corundum-type gallium oxide, (0001)-oriented surface, thickness t = 11.2 Å by DFT (PBEsol) -> CBM depth below vacuum 4.1 eV; vs experiment: Ga2O3 (C2/m): electron affinity 4 eV
Hf3ZrO8 [I-42m] by HSE06 hybrid DFT -> calculated maximum bandgap in the neighbourhood of the Fermi energy 6.134 eV, calculated E_gap (HOMO-LUMO) 6.134 eV
monoclinic ZrSnS4 [P2/m] by r2SCAN+D3(BJ) -> calculated band-gap energy 0.3 eV
tetragonal Hg5Se4Te [I-4m2] by PBEsol+D3 -> calculated band-gap energy 0.0 eV
orthorhombic SnPbGe2 [Pmn21] by SevenNet-l3i5 (machine-learned potential) -> volume per atom 31 A^3/atom
monoclinic Ga4AlAs5 [Cm] by PET-OMat-S (machine-learned potential) -> bulk modulus B_0 61 GPa
rhombohedral SnBiSbTe4 [R3m], two-dimensional crystal, number of layers: 2 by HSE06 hybrid DFT -> calculated minimum direct band gap 0.703 eV
hexagonal SrPtAs [P63/mmc] by RPBE -> density of electronic states g(E) within roughly 0.4 eV on either side of the Fermi level 0.528 states/eV per atom
cubic magnesium telluride (MgTe) [Fm-3m] by DFT (PBE) -> volume per atom 27 A^3/atom; vs experiment: MgTe (P63mc): volume 32.42 Å³/atom (diffraction)
WMo3S8 [Cm], sheet, 1 layer by DFT (PBE) -> calculated minimum direct band gap 1.739 eV
hexagonal silicon carbide (SiC) [P-6m2], two-dimensional crystal, number of layers: 2 by rev-vdW-DF2 -> calculated band-gap energy 2.0 eV; vs experiment: bulk SiC (4H, P63mc): band gap 3.26 eV (below 5 K)
monoclinic Zn6SeTe5 [C2], (100)-oriented surface, thickness t = 12.7 Å by PW91 -> CBM depth below vacuum 3.5 eV
monoclinic ZrTi3Si3Ge [Pm], Si-site Sb (SbSi) (site 2 of 3), +2.4% biaxial strain in the (001) plane (indexed on the ordered cell), 16.7% Sb doping by DFT (PBEsol) -> density of electronic states g(E) within roughly 0.4 eV on either side of the Fermi level 0.527 states/eV per atom
rhombohedral In4GaP5 [R3m], (11-20)-oriented surface, thickness t = 4.1 Å by DFT (PBEsol) -> ionization potential 5.5 eV
tetragonal RuCuAl4 [P4/mmm], (101)-oriented surface, thickness t = 13.4 Å by r2SCAN meta-GGA (remark: doubtful: it includes the strain energy of another functional's geometry) -> surface energy γ 1.3 J m-2
alpha-platinum dioxide [P-3m1], two-dimensional crystal, number of layers: 4 by r2SCAN+D3(BJ) -> nearest-neighbor distance averaged over all atoms 2.034 angstrom, separation of the outermost nuclei along the surface normal 14.22 angstrom, average interlayer spacing 4.112 angstrom
cubic Fe3Sn [Fm-3m], (110)-oriented surface, thickness t = 6.3 Å by RPBE -> vacuum work function 4.2 eV
SnSSe [P3m1], Bi substituting for Sn (next to 6 S), 1 in 8 by DFT-LDA -> substitution energy E_sub 1.1 eV
monoclinic HfZrTi4N6 [C2] by DFT (PBEsol) -> volume per atom 10 A^3/atom
orthorhombic manganese phosphide, (001)-oriented surface, thickness t = 5.8 Å by DFT (PBE) -> nearest-neighbor distance averaged over all atoms 2.283 angstrom, separation of the film's two opposite outermost atomic planes 5.171 angstrom, closest atom–atom distance 2.249 angstrom
rhombohedral CSi3 [R3m], (11-20)-oriented surface, thickness t = 3.4 Å by DFT (PBE) -> ionization potential 5.0 eV
NiAl [R-3m], (11-20) surface, 4.1 Å film by r2SCAN meta-GGA -> vacuum work function 4.4 eV; vs experiment: NiAl (CsCl structure (B2), Pm-3m): work function 4.81 eV ((110) face, photoemission low-energy cutoff)
HfZrC2 [R-3m] by DFT (PBE) -> lattice parameter along the a axis 3.309 angstrom, c 16.20 angstrom, density ρ 9.525 g/cm³, nearest-neighbor distance averaged over all atoms 2.334 angstrom, closest atom–atom distance 2.328 angstrom
orthorhombic indium antimonide (InSb) [Cmc21], with +3.6% equibiaxial strain applied parallel to (11-20) by DFT-LDA (remark: doubtful: the k-points may have missed a band edge, or a crossing of bands) -> calculated E_gap (HOMO-LUMO) 0.111 eV